trirutile-type magnesium ditantalate, uniaxially strained by -0.8% along [110]
functional: r²SCAN
remark: without LO-TO splitting
highest phonon wavenumber at q = 0 (without LO–TO splitting): 897 cm⁻¹

trigonal C$_{5}$Si$_{3}$TiW (P3m1), -2.4% axial strain along [11$\bar{2}$0] at fixed cross-section
functional: GGA-PBEsol
remark: without LO-TO splitting
highest phonon wavenumber at q = 0 (without LO–TO splitting): 841 cm⁻¹

Ge2SSe2Te (P3m1)
functional: rVV10
remark: without LO-TO splitting
highest phonon wavenumber at q = 0 (without LO–TO splitting): 314 cm⁻¹

HfTi2S6 (P-31m), -1.5% biaxial strain in the (0001) plane
functional: LDA
remark: without LO-TO splitting
highest phonon wavenumber at q = 0 (without LO–TO splitting): 371 cm⁻¹

rhombohedral Cd$_{2}$Hg$_{2}$Se$_{5}$Zn (R3m), (10$\bar{1}$0) in-plane biaxial strain of -1.2%
functional: Stillinger-Weber (force field)
remark: without LO-TO splitting
highest phonon wavenumber at q = 0 (without LO–TO splitting): 315 cm⁻¹

monoclinic MoSe$_{4}$Zr (C2/m)
functional: rVV10
remark: without LO-TO splitting
highest phonon wavenumber at q = 0 (without LO–TO splitting): 262 cm⁻¹

wurtzite cadmium monosulfide (P6$_{3}$mc), uniaxially strained by -1.5% along [1$\bar{1}$00]
functional: PET-OMAD-S (machine-learned potential)
remark: without LO-TO splitting
highest phonon wavenumber at q = 0 (without LO–TO splitting): 296 cm⁻¹
observed: CdS (F-43m): highest zone-centre phonon = 246 cm⁻¹ (film, 4.1 nm, 100 K, in situ resonant Raman)

rhombohedral Ag$_{3}$AuSe$_{2}$ (R32)
functional: GGA-PBEsol
remark: without LO-TO splitting
highest phonon wavenumber at q = 0 (without LO–TO splitting): 237 cm⁻¹

hexagonal H$_{2}$SeTeY$_{2}$ (P$\bar{6}$m2)
functional: GGA-PBEsol
remark: without LO-TO splitting
highest phonon wavenumber at q = 0 (without LO–TO splitting): 1044 cm⁻¹

rhombohedral STeW (R3m), (0001) in-plane biaxial strain of +2%
functional: r²SCAN+D3(BJ)
remark: without LO-TO splitting
highest phonon wavenumber at q = 0 (without LO–TO splitting): 396 cm⁻¹

HSbS2 (C2/m), +0.8% biaxial strain in the (010) plane
functional: HSE06+D3(BJ)
remark: without LO-TO splitting
highest phonon wavenumber at q = 0 (without LO–TO splitting): 2626 cm⁻¹

InGa2Al3P6 (P3m1)
functional: r²SCAN
remark: without LO-TO splitting
highest phonon wavenumber at q = 0 (without LO–TO splitting): 472 cm⁻¹

Pb5S4Se (C2/m)
functional: LDA
remark: without LO-TO splitting
highest phonon wavenumber at q = 0 (without LO–TO splitting): 221 cm⁻¹

rhombohedral C$_{3}$GeNb$_{3}$Sn (R3m)
functional: PET-OMAD-S (machine-learned potential)
remark: without LO-TO splitting
highest phonon wavenumber at q = 0 (without LO–TO splitting): 641 cm⁻¹

Ca2PtAuP2 (P-6m2), +4.5% biaxial strain in the (001) plane
functional: SevenNet-0 (machine-learned potential)
remark: without LO-TO splitting
highest phonon wavenumber at q = 0 (without LO–TO splitting): 298 cm⁻¹

In4GaAs3Sb2 (R3m), +0.5% biaxial strain in the (11-20) plane
functional: SOGGA
remark: without LO-TO splitting
highest phonon wavenumber at q = 0 (without LO–TO splitting): 217 cm⁻¹

ScIn2AlO6 (C2/m)
functional: GGA-PBEsol
remark: without LO-TO splitting
highest phonon wavenumber at q = 0 (without LO–TO splitting): 692 cm⁻¹

YVOSe2 (C2/m), at 2.5 GPa
functional: MACE-MPA-0 (machine-learned potential)
remark: without LO-TO splitting
highest phonon wavenumber at q = 0 (without LO–TO splitting): 428 cm⁻¹

HfMoGe (Pnma), +1.5% uniaxial strain along [010], other dimensions held
functional: SevenNet-l3i5 (machine-learned potential)
remark: without LO-TO splitting
highest phonon wavenumber at q = 0 (without LO–TO splitting): 264 cm⁻¹

orthorhombic C$_{4}$WZr$_{3}$ (Amm2)
functional: r²SCAN
remark: without LO-TO splitting
highest phonon wavenumber at q = 0 (without LO–TO splitting): 733 cm⁻¹

TiBiS2 (P-6m2)
functional: HSE
remark: without LO-TO splitting
highest phonon wavenumber at q = 0 (without LO–TO splitting): 409 cm⁻¹

tetragonal Cu$_{2}$NbPt (P4/mmm)
functional: GGA-PBEsol
remark: without LO-TO splitting
highest phonon wavenumber at q = 0 (without LO–TO splitting): 213 cm⁻¹

monoclinic Ge$_{4}$PbS$_{2}$SnTe$_{4}$ (Cm), (001) in-plane biaxial strain of +1.5%
functional: HSE
remark: without LO-TO splitting
highest phonon wavenumber at q = 0 (without LO–TO splitting): 221 cm⁻¹

tetragonal N$_{2}$OSiTi (I4mm)
functional: SevenNet-0 (machine-learned potential)
remark: without LO-TO splitting
highest phonon wavenumber at q = 0 (without LO–TO splitting): 885 cm⁻¹